Calculated properties

HSE06 hybrid DFT run on ordered ZnSe0.5Te0.5 (R3m), neutral vacant tellurium site (Va_Te), 28-atom simulation cell finished: calculated widest band gap in the vicinity of the Fermi level = 2.131 eV, calculated occupied-unoccupied gap = 2.131 eV [expt.: undoped ZnSe0.5Te0.5 (alloy, F-43m): band gap = 2.3 eV]
HSEsol run on ordered Sn0.75Ge0.25O2 (Pmmm) finished: calculated widest band gap in the vicinity of the Fermi level = 2.521 eV, calculated occupied-unoccupied gap = 2.521 eV
MACE-MPA-0 (machine-learned potential) run on ZnMnSe2 (P-3m1) finished: E_f = -0.4 eV/atom
r2SCAN meta-GGA run on InAgAu3 (11-20) (P3m1), film thickness 4.6 Å finished: work function = 4.7 eV
DFT (PBEsol) run on rutile VO2 (P42/mnm), (001) surface, 7.0 Å film finished: DOS within ~0.2 eV of EF = 0.476 states/eV per atom, near-EF spin polarization = 80.20 %, largest on-site spin moment = 0.913 μB
revPBE run on ilmenite-type TiZnO3, antimony atom occupying a titanium lattice site (Sb_Ti), 1/8 substitution finished: net spin magnetization integrated over the cell = 1 μB, largest on-site spin moment = 0.191 μB
DFT (PBEsol) run on Sn2GeSeTe2 (11-20) (P3m1), film thickness 8.5 Å finished: electron affinity = 4.1 eV
vdW-DF-cx run on HfTiO4 (Pmmm) (remark: doubtful: it includes the strain energy of another functional's geometry) finished: E_f = -3.4 eV/atom [expt.: HfTiO4 (orthorhombic alpha-PbO2 type, disordered, Pbcn): formation enthalpy = -2034 kJ/mol (powder, 298 K, oxide-melt solution calorimetry with tabulated oxide enthalpies)]
SevenNet-0 (machine-learned potential) run on FePt2Hg (P4/mmm), (110) surface, 6.1 Å film finished: surface formation energy = 0.8 J/m^2
DFT-LDA run on Bi2Sb2SeTe5 (Cm), neutral vacant bismuth site (Va_Bi) (site 2 of 2), 30-atom simulation cell (remark: doubtful) finished: net spin magnetization integrated over the cell = 0.972 μB
DFT-LDA run on CuSrP (P6_3/mmc), selenium atom occupying a phosphorus lattice site (Se_P), 1/8 substitution (remark: doubtful: it includes the strain energy of another functional's geometry) finished: substitution energy = -0.2 eV
DFT (PBEsol) run on rock-salt MgS (Fm-3m), (110) surface, 5.5 Å film finished: electron affinity = 4.0 eV
DFT-LDA run on ZrPtSe4 (P-3m1), Sb substituting for Pt, 1 in 4 (remark: doubtful) finished: DOS within ~0.4 eV of EF = 0.235 states/eV per atom
DFT (PBEsol) run on ordered AlP0.2As0.8 (11-20) (R3m), film thickness 8.0 Å finished: calculated band gap Eg = 1.2 eV
r2SCAN meta-GGA run on Al5P2As2Sb (010) (Imm2), film thickness 4.0 Å finished: valence band maximum below the vacuum level = 5.1 eV
r2SCAN meta-GGA run on Bi2Th (P4/nmm) finished: volume per atom = 32 Å³ per atom [expt.: volume = 31.27 Å³/atom (diffraction)]
DFT (PBEsol) run on PbAl3 (Pm-3m) finished: bulk modulus K = 57 GPa
DFT (PBE) run on SiTe2 (110) (I-42d), film thickness 15.5 Å finished: electron affinity = 4.5 eV
RPBE+D3 run on beta-Si3N4 (0001) (P6_3/m), film thickness 4.3 Å finished: electron affinity = 4.2 eV [expt.: Si3N4 (amorphous): electron affinity = 2.1 eV]
HSE06 hybrid DFT run on ordered Si0.5Ge0.5 (Ama2) finished: calculated band gap Eg = 1.0 eV [expt.: Si0.5Ge0.5 (alloy, amorphous): optical gap = 1.43 eV (film, hydrogenated a-Si,Ge:H, about 50 at.% Ge, magnetron sputtered, Tauc plot)]
HSE03 run on TiCdBr6, 2D slab finished: calculated band gap Eg = 2.4 eV
DFT (PBE) run on ordered Cd0.25Zn0.75O (P3m1), neutral vacant oxygen site (Va_O) (site 4 of 4), 32-atom simulation cell finished: calculated occupied-unoccupied gap = 0.164 eV
PBE+D3 run on CdAg2Li (110) (Fm-3m), film thickness 4.7 Å (remark: doubtful: it includes the strain energy of another functional's geometry) finished: surface formation energy = 1.1 J/m^2
DFT (PBE) run on TiWN2 (10-10) (P-3m1), film thickness 4.9 Å finished: surface formation energy = 1.9 J/m^2